Simulation summary

According to PBEsol, sodium yttrium sulfide [R-3m] has a C33 of 68.95 GPa, a C44 of 26.67 GPa, a polycrystalline Poisson's ratio ν (Hill average) of 0.232, a longitudinal acoustic velocity (polycrystalline average) of 5.250 km s⁻¹, an aggregate shear-wave velocity VS of 3.101 km s⁻¹ and a θD from the mean sound velocity of 364.6 K.
According to LDA, ScAl2N3 [I-4m2] has a C33 of 257.2 GPa, a C44 of 79.65 GPa, a polycrystalline Poisson's ratio ν (Hill average) of 0.330, a longitudinal acoustic velocity (polycrystalline average) of 9.082 km s⁻¹, an aggregate shear-wave velocity VS of 4.573 km s⁻¹ and a θD from the mean sound velocity of 679.9 K.
According to r2SCAN, TiTaMoAl [P4mm] has a C33 of 244.4 GPa, a C44 of 85.23 GPa, a directionally averaged bare plasma frequency of 3.075 eV, a free-carrier plasma energy in the ab plane of 3.016 eV, a ħω_p,c of 3.188 eV and a direction-averaged resistivity scaling figure of merit (ρ0λ) of 20.64 10⁻¹⁶ Ω m².
At the PBEsol level, NaSnP [P6_3mc] shows a C33 of 44.19 GPa, a C44 of 13.29 GPa, a polycrystalline Poisson's ratio ν (Hill average) of 0.247, a longitudinal acoustic velocity (polycrystalline average) of 3.991 km s⁻¹, an aggregate shear-wave velocity VS of 2.315 km s⁻¹ and a θD from the mean sound velocity of 261.1 K.
According to PBEsol, ordered Cd0.5Zn0.5Se [P3m1] has a C33 of 105.0 GPa, a C44 of 16.70 GPa, a polycrystalline Poisson's ratio ν (Hill average) of 0.344, a longitudinal acoustic velocity (polycrystalline average) of 3.859 km s⁻¹, an aggregate shear-wave velocity VS of 1.883 km s⁻¹ and a θD from the mean sound velocity of 214.6 K.
According to r2SCAN, Zr2RuN [P6_3/mmc] has a C33 of 389.3 GPa, a C44 of 58.22 GPa, a polycrystalline Poisson's ratio ν (Hill average) of 0.307, a longitudinal acoustic velocity (polycrystalline average) of 6.215 km s⁻¹, an aggregate shear-wave velocity VS of 3.279 km s⁻¹ and a θD from the mean sound velocity of 440.9 K.
At the PBEsol level, AlB2-type TiB2 [P6/mmm] shows a C33 of 474.3 GPa, a C44 of 276.3 GPa, a polycrystalline Poisson's ratio ν (Hill average) of 0.119, a longitudinal acoustic velocity (polycrystalline average) of 11.68 km s⁻¹, an aggregate shear-wave velocity VS of 7.681 km s⁻¹ and a θD from the mean sound velocity of 1233 K. When TiB2 (P6/mmm) is measured, the C33 is 462 GPa (hexagonal), the C44 is 262.6 GPa (single crystal, 300 K), the Poisson's ratio is 0.11 (298 K), the longitudinal speed of sound is 10.93 km/s (ceramic of density 4.452 g/cm3), the transverse speed of sound is 7000 m/s (ceramic) and the Debye temperature is 807 K (calorimetric, low temperature, acoustic modes only convention, low-temperature heat capacity).
According to PBEsol, InAlPAs [P3m1] (biaxial ε∥ = -0.75%, (0001) plane) has a C33 of 145.6 GPa, a C44 of 27.33 GPa, a strain energy per atom of 1.356 meV per atom, an average of the two in-plane principal stresses (tension taken as positive) of -1.151 GPa, a polycrystalline Poisson's ratio ν (Hill average) of 0.296 and a longitudinal acoustic velocity (polycrystalline average) of 5.239 km s⁻¹.